Calculated properties

Within DFT (PBEsol), YB2C2 in P4/mbm is found to have a mean atomic volume of 10.0 Å^3/atom.
Within r2SCAN meta-GGA, calcite-type zinc carbonate is found to have a hole effective mass (harmonic mean over directions) of 1.678 m_0.
Within GW (G0W0@PBE), antifluorite sodium selenide in #225 is found to have a theoretical electronic band gap of 3.56 eV.
Within r2SCAN meta-GGA, molybdenum in #229 (at a pressure of 7.5 GPa) is found to have an electron-phonon interaction constant lambda of 0.410 and a mean free path le of conduction electrons at room temperature of 13.98 nm. Measurements on Mo (bcc, Im-3m) at ambient pressure find an electron–phonon coupling constant of 0.41.
rock-salt tantalum carbide was studied in DFT (PBEsol), where its bulk elastic modulus equals 347 GPa. Experiment gives it a bulk modulus of 344 GPa (room-temperature experiment of Brown et al. 1966).
ordered AlP0.5As0.5 in #166 was studied in DFT (PBEsol), where its E_f equals -0.30 eV/atom.
Within r2SCAN meta-GGA, B2 RhY in Pm-3m is found to have a ρ(300 K) of 6.2 micro-ohm cm.
Within DFT (PBE), antifluorite magnesium stannide in #225 (remark: doubtful: differences from other cells or methods may come from unequal k-meshes, smearings or other settings) is found to have a bulk elastic modulus of 42 GPa. Experiment gives Mg2Sn (Fm-3m) a bulk modulus of 41.3 GPa (Voigt average from measured stiffnesses).
Within r2SCAN meta-GGA, fluorite-type LuH2 in Fm-3m (at 8 GPa) is found to have a ρ(300 K) of 11.9 micro-ohm cm. Experiment gives LuH2 (cubic fluorite, Fm-3m) at ambient pressure a resistivity of 9.3 μΩ cm (295 K, four-probe resistivity).
Within WC, HfTi2CN2 in #164 is found to have an average DOS within approximately ±0.2 eV of the Fermi level of 0.333 states/eV per atom.
Within PET-MAD-S 1.6 (machine-learned potential), Ba2CuO2Cl in #166 (+1.5% strain along the [0001] axis, no transverse cell relaxation) is found to have a wavenumber of the lowest-lying optical phonon at the Brillouin zone centre (negative if imaginary) of 54.13 cm^-1.
Within DFT (PBEsol), luzonite-type InGa3P4 in P-43m is found to have a hole effective mass (harmonic mean over directions) of 0.198 m_0, a modulus of rigidity (Hill average) of 46.01 GPa, a polycrystalline Young's modulus (Hill) of 115.7 GPa, a maximum phonon frequency at Γ (simulation cell) of 357.1 cm^-1, an excess enthalpy over a mechanical mixture of F-43m InP and F-43m GaP of 21.05 meV/atom and a Poisson's ratio (Hill) of 0.257.
Within PET-OMAD-S (machine-learned potential), PbSnSe2 in #166 is found to have a modulus of rigidity (Hill average) of 22.23 GPa, a polycrystalline Young's modulus (Hill) of 57.52 GPa, a second-order elastic constant C11 of 75.88 GPa, a second-order elastic constant C12 of 23.53 GPa, a second-order elastic constant C13 of 39.68 GPa and a second-order elastic constant C33 of 60.06 GPa.
LaIrSi3 in #107 (-2% (001) biaxial strain) was studied in PET-OMat-S (machine-learned potential), where its mean atomic volume equals 17.8 Å^3/atom. When unstrained LaIrSi3 (I4mm) is measured, the volume is 17.99 Å³/atom (diffraction).
Within DFT (PBE), TaV3 in #225 is found to have an E_f of 0.04 eV/atom.
LaPd2Ga2 in I4/mmm was studied in r2SCAN meta-GGA, where its E_f equals -0.84 eV/atom.
SrRh2 in Fd-3m was studied in DFT (PBEsol), where its mean atomic volume equals 18.4 Å^3/atom.
Within PW91, MoAg in #51 (lattice fixed to that of MoIr) is found to have an average DOS within approximately ±0.2 eV of the Fermi level of 0.712 states/eV per atom and an average band velocity magnitude at EF of 4.505 10⁵ m/s.
Within DFT (PBEsol), rock-salt scandium monosulfide in #225 (at a pressure of 2.5 GPa) is found to have a mean atomic volume of 16.7 Å^3/atom. In experiments on ScS (Fm-3m) at ambient pressure, the volume is 17.23 Å³/atom (diffraction).
Within PBE+D3(BJ), ordered Ge0.5Si0.5C in #187 (-3% strain along the [1-100] axis, no transverse cell relaxation) (remark: doubtful) is found to have a hole effective mass (harmonic mean over directions) of 0.537 m_0.
Within DFT (PBEsol), CsCl-type YAg is found to have an average DOS within approximately ±0.2 eV of the Fermi level of 0.648 states/eV per atom, an average band velocity magnitude at EF of 5.466 10⁵ m/s, a modulus of rigidity (Hill average) of 32.81 GPa, a polycrystalline Young's modulus (Hill) of 85.99 GPa, a second-order elastic constant C11 of 110.1 GPa and a second-order elastic constant C12 of 58.33 GPa. In the lab, it shows a C11 of 102.4 GPa (300 K, experiment quoted from Morris et al. 2004) and a C12 of 54 GPa (300 K, experiment quoted from Morris et al. 2004).
Within DFT (PBEsol), TiSiC2 in #115 (-1% (110) biaxial strain) is found to have a mean atomic volume of 11.5 Å^3/atom.
Within DFT (PBE), zinc-blende ZnSe (under uniaxial strain of +1% in the [111] direction) is found to have a strain energy of 0.789 meV/atom and a uniaxial stress (+ tensile, − compressive) of 0.998 GPa.
Within r2SCAN meta-GGA, Au2S in Pn-3m is found to have a hole effective mass (harmonic mean over directions) of 0.487 m_0.
AgCuIn in F-43m was studied in DFT (PBEsol), where its ρ(300 K) equals 4.9 micro-ohm cm.
Within DFT (PBEsol), Ti2Mg in #194 (lattice fixed to that of Ti2Ga) is found to have an average nearest-neighbor distance of 2.620 Å and a ⟨d⟩ from the Mg site to its 11 NNs of 2.783 Å.
Within PET-MAD-S 1.6 (machine-learned potential), BeZnSe2 in #156 (remark: without LO-TO splitting) is found to have a highest phonon wavenumber at q = 0 (without LO–TO splitting) of 511 cm^-1.
Within DFT (PBEsol), CrB-type calcium monosilicide (at a pressure of 4 GPa) (remark: doubtful) is found to have an average band velocity magnitude at EF of 3.435 10⁵ m/s.
Within DFT (PBEsol), SnPbTe2 in P4/mmm is found to have a modulus of rigidity (Hill average) of 29.07 GPa, a polycrystalline Young's modulus (Hill) of 72.23 GPa, a maximum phonon frequency at Γ (simulation cell) of 91.57 cm^-1, an excess enthalpy over a mechanical mixture of Fm-3m PbTe and Fm-3m SnTe of 6.880 meV/atom, a Poisson's ratio (Hill) of 0.242 and a polycrystalline longitudinal elastic wave velocity vl of 3.379 km s⁻¹.
Within GW (G0W0@PBE), sylvite (potassium chloride) (at a pressure of 8 GPa) is found to have a theoretical minimum vertical band gap of 8.874 eV. As measured, KCl (Fm-3m) at ambient pressure has a band gap of 8.4 eV (direct).
Within DFT (PBEsol), erlichmanite (osmium disulfide) is found to have a bulk elastic modulus of 221 GPa.
Within DFT (PBEsol), hexagonal delafossite YCuO2 is found to have a bulk elastic modulus of 127 GPa.